Computed values

Within r2SCAN+rVV10, LiAgCl4 (space group C2/c) is found to have a mean electron mass of 1.40 electron masses. Y8CSe4S3 (space group R-3m) was studied in DFT-r2SCAN, where its states at the Fermi level per eV per atom of its element (Y 4d) equals 0.55, its states at the Fermi level per eV per atom of its element (C 2p) equals 0.061, its states at the Fermi level per eV per atom of its element (Se 4p) equals 0.069 and its states at the Fermi level per eV per atom of its element (S 3p) equals 0.048. NaPr2OsO6 (space group P21/c) was studied in DFT-r2SCAN, where its mean electron mass equals 12.00 electron masses. Within r2SCAN+rVV10, Ca(SCN)2·4H2O (space group P3221) is found to have a field gradient Vzz (N) of -4.69 ×10²¹ V/m², a field gradient's asymmetry (N) of 0.11, a quadrupole coupling size (N) of 2.32 MHz, a highest NQR line (N) of 1.80 MHz, a field gradient Vzz (S) of 21.8 ×10²¹ V/m² and a field gradient's asymmetry (S) of 0.04. Ba3La3Cu6O14 (space group Fmm2) was studied in DFT-HSE06, where its computed band gap equals 0.00 eV. Within r2SCAN+U, Tl2NpF6 (space group P42/mnm) is found to have an other spins edge below the valence band top of 1.15 eV and an other spins edge above the conduction band bottom of 0.25 eV. Within r2SCAN+rVV10, DyHoGeCl2 (space group P3m1) is found to have a volume of 25.8 Å³ per atom. Within r2SCAN + spin-orbit coupling, C12H16N6O2 (space group C2/c) is found to have a valence spin splitting of 0.00 meV, a valence spin splitting coefficient α of 0.00 eV Å, a conduction spin splitting of 0.00 meV and a conduction spin splitting coefficient α of 0.00 eV Å. Within DFT-r2SCAN, PdCu4Ga4 (space group I4/mmm) is found to have an electrons per atom (filled shells, Ga 4p) of 2.4 and a band centre from the Fermi level (filled shells, Ga 4p) of -4.51 eV. Within DFT-r2SCAN, eringaite (Ca3Sc2Si3O12) is found to have a gap slope with pressure of 32.0 meV/GPa, a computed gap slope with log volume of -4.61 eV, a computed least direct gap slope with log volume of -4.61 eV and a hydrostatic bulk modulus of 144 GPa. Mg6AgGa3 (space group P21/m) was studied in DFT-r2SCAN, where its nearest neighbours (Mg–Ag) equals 2.80 Å and its nearest neighbours (Mg–Ga) equals 2.83 Å. Within DFT-r2SCAN, Y2In5Ga (space group Pbam) is found to have an electrons per atom (filled shells, Ga 4s) of 1.2, a band centre from the Fermi level (filled shells, Ga 4s) of -5.78 eV, an electrons per atom (filled shells, Ga 4p) of 2.0 and a band centre from the Fermi level (filled shells, Ga 4p) of -2.80 eV. AcPdTaO6 (space group P-31c) was studied in DFT-r2SCAN, where its field gradient Vzz (O) equals 10.5 ×10²¹ V/m², its field gradient's asymmetry (O) equals 0.14, its quadrupole coupling size (O) equals 6.50 MHz and its highest NQR line (O) equals 1.94 MHz. Ti4Ta4Nb3 (space group C2/m) was studied in DFT-r2SCAN, where its nearest neighbours (Ta–Nb) equals 2.77 Å, its nearest neighbours (Ti–Nb) equals 2.78 Å and its nearest neighbours (Ti–Ta) equals 2.83 Å. YScPd2Bi2 (space group Pm) was studied in DFT-r2SCAN, where its mean Bader charge (Y) equals 1.71 e, its mean Bader charge (Sc) equals 1.61 e, its mean Bader charge (Pd) equals -1.13 e and its mean Bader charge (Bi) equals -0.53 e. MnScInBr6 (space group P312) was studied in r2SCAN+U+rVV10 shifted to the HSE06 gap, where its refractive index at 589 nm (across c) equals 2.12 and its refractive index at 589 nm (along c) equals 2.14. MgIn3Sn3 (space group R-3) was studied in DFT-r2SCAN, where its mean Bader charge (Mg) equals 1.42 e, its mean Bader charge (In) equals -0.12 e and its mean Bader charge (Sn) equals -0.35 e. Within DFT-r2SCAN, Pm3DyO6 (space group R-3) is found to have a volume of 16.3 Å³ per atom. Within DFT-r2SCAN, Cs3RbTl2F9 (space group P-3m1) is found to have a mean Bader basin volume (Cs) of 37.3 Å³, a mean Bader basin volume (Rb) of 23.2 Å³, a mean Bader basin volume (Tl) of 17.1 Å³ and a mean Bader basin volume (F) of 17.1 Å³. Within DFT-r2SCAN, Sr4CaAg (space group P4/mmm) (remark: metallic, and in good metals electrons carry most of the heat) is found to have a bulk over shear modulus of 2.63, a longitudinal sound speed of 2.81 km/s, a transverse sound speed of 1.41 km/s, a mean sound speed of 1.58 km/s, a Debye temperature of 133 K and a minimum lattice thermal conductivity of 0.25 W/(m K). ScMgCd2 (space group Fm-3m) was studied in DFT-r2SCAN, where its permittivity at 633 nm (ε1) equals -0.75 and its permittivity at 633 nm (ε2) equals 12. Within DFT-r2SCAN, Cd6RhO8 (space group Fm-3m) is found to have an interband ε2 (3 eV) of 2.0 and an interband ε2 (5 eV) of 5.5. Within r2SCAN+U+rVV10, CdVBr4 (space group C2/m) is found to have a mean electron mass of 0.38 electron masses. α-Rb2C2O4 was studied in DFT-r2SCAN, where its computed band gap equals 4.78 eV. Rb2CoNpO6 (space group I4/mmm) was studied in r2SCAN+U, where its net moment equals 0.00 μB per atom. Y3CoGa3Si2 (space group P-62m) was studied in DFT-r2SCAN, where its resistivity times mean free path along worst axis equals 36.2 ×10⁻¹⁶ Ω m². Within r2SCAN shifted to the HSE06 gap, Rb2Mo2O7 (space group P-1) is found to have an onset of direct absorption at 1 per μm of 4.94 eV, a computed onset above band gap of 0.00 eV, an onset of direct absorption at 10 per μm of 5.19 eV, a direct absorption at 589 nm of 0.00 per μm and an efficiency of an ideal solar cell 0.5 μm thick by direct absorption of 0.0 %. CaBi3O(PO4)3 (space group P21/m) was studied in DFT-HSE06, where its computed band gap equals 3.23 eV. Ba9Ca3La4Fe8O30 (space group P1) was studied in DFT-HSE06, where its sizes of the largest moments within atomic spheres (Fe) equals 3.90 μB and its sizes of the largest moments within atomic spheres (O) equals 0.21 μB. La5RhAg2 (space group Pnma) was studied in DFT-r2SCAN, where its states at the Fermi level per eV per atom of its element (La 5d) equals 1.23, its states at the Fermi level per eV per atom of its element (La 4f) equals 0.12, its states at the Fermi level per eV per atom of its element (Rh 4d) equals 0.19 and its states at the Fermi level per eV per atom of its element (Ag 4d) equals 0.060. C2HO2Br3 (space group C2/c) was studied in r2SCAN+rVV10, where its volume equals 18.8 Å³ per atom. In the lab, C2HO2Br3 (C2/c) shows a volume of 19.52 Å³/atom (133 K, diffraction). Within DFT-r2SCAN, Sc4Ru2ZnGa (space group R-3m) is found to have a wavelength (dip in reflectance) of 690 nm and a reflectance (dip in reflectance) of 37 %.